First-principles data

According to DFT (r2SCAN), Rb3Co2H9 (space group C2/m) has a calculated density of 3.49 g/cc and a cohesive energy per atom of 2.46 eV atom⁻¹.
At the DFT (r2SCAN) level, β-CaB2H8 (space group #84) shows a cell volume per atom of 8.9 Å³ per atom.
Experimentally, Al2ZnSe4 (I-4) has a volume of 23.58 Å³/atom (diffraction). According to DFT (r2SCAN), Al2ZnSe4 (space group #25) has a cell volume per atom of 24.4 Å³ per atom.
According to r2SCAN, of the electrons alone, at long wavelengths, Cu3HoI6 (space group #31) has a real part of the refractive index of 2.173 and an optical birefringence of 0.244.
At the isotropic Eliashberg theory in PBEsol level, MgBa (space group #221) shows a Tc (isotropic Migdal–Eliashberg) of 0.0 K.
At the rev-vdW-DF2 level, Rb3BrF (space group P3m1) shows a cell volume per atom of 39.5 Å³ per atom.
At the r2SCAN+rVV10 level, CrTeI (space group I41md) shows a calculated density of 5.78 g/cc, a decomposition energy (negative if stable) of 1 meV atom⁻¹ and a cohesive energy per atom of 3.11 eV atom⁻¹.
Measurements on RbBr3 (Pnma) find a formation enthalpy of -100 kcal/mol (298 K). At the r2SCAN+rVV10 level, RbBr3 (space group #36) shows a ΔEf of -1.04 eV atom⁻¹.
Measurements on CdSb2O6 (P-31m) find a band gap of 3.48 eV (powder, diffuse reflectance). At the hybrid DFT (HSE06) level, CdSb2O6 (space group #162) shows a calculated band-gap energy of 3.56 eV.
According to r2SCAN+rVV10, TiK2Se2S (space group #15) has a cell volume per atom of 28.4 Å³ per atom.
According to DFT (r2SCAN), AgC2O2 (space group #12) has a calculated density of 4.08 g/cc, a decomposition energy (negative if stable) of 419 meV atom⁻¹ and a cohesive energy per atom of 5.16 eV atom⁻¹.
According to Boltzmann equation in r2SCAN, Li2Si2O5 (space group Ccc2) (temperature: 300) has a directionally averaged lattice contribution to the thermal conductivity at 300 K (DFT, r2SCAN) of 8.57 W/(m·K), a lattice thermal conductivity along the least conductive direction at 300 K (BTE, r2SCAN) of 6.90 W/(m·K), a max/min LTC anisotropy at 300 K (DFT-r2SCAN + BTE) of 1.49, a mean relative phonon linewidth at 300 K (r2SCAN) of 1.6 % and a r2SCAN BTE coherent share of κ_lat at 300 K of 7 %.
At the DFT (r2SCAN) level, ScAu2In (space group Fm-3m) shows a magnetic moment per atom of 0.00 μ_B/atom.
According to isotropic Eliashberg theory in PBEsol, In2La2Te (space group #194) has a Tc (isotropic Migdal–Eliashberg) of 0.0 K.
According to r2SCAN+rVV10, AgHoTe2 (space group P-421m) has a cell volume per atom of 28.9 Å³ per atom.
According to DFT (r2SCAN), Pb3CdBa (space group #107) has a calculated density of 8.53 g/cc, a decomposition energy (negative if stable) of 44 meV atom⁻¹, a cohesive energy per atom of 2.68 eV atom⁻¹ and a D(EF) of 0.39 per eV per atom.
As measured, CdPo (F-43m) has a volume of 37.01 Å³/atom (diffraction). According to DFT (r2SCAN), CdPo (space group #136) has a cell volume per atom of 40.5 Å³ per atom.
According to r2SCAN+rVV10, rhombohedral In2ZnS4 has a magnetic moment per atom of 0.00 μ_B/atom.
At the hybrid DFT (HSE06) level, W3O12B2 (space group #157) shows a calculated minimum direct energy gap of 3.70 eV and a calculated electronic band gap Eg with SOC included of 3.65 eV.
According to hybrid DFT (HSE06), Ge5Si (space group #44) has a calculated band-gap energy of 0.96 eV.
At the DFT (r2SCAN) level, K3Bi2As3O12 (space group #15) (remark: without LO-TO splitting) shows a highest Γ-point phonon frequency of 870 cm⁻¹.
At the DFT-PBEsol level, Ca2Cu2I (space group P-6m2) shows a 300 K nanowire resistivity for a square cross section 8 nm on a side of 20.9 micro-ohm cm.
According to DFT (r2SCAN), PtPbTe (space group #198) has a ΔEf of -0.42 eV atom⁻¹.
At the DFT (r2SCAN) level, Tl6Si2O7 (space group #148) shows a calculated density of 6.71 g/cc and a cohesive energy per atom of 4.44 eV atom⁻¹.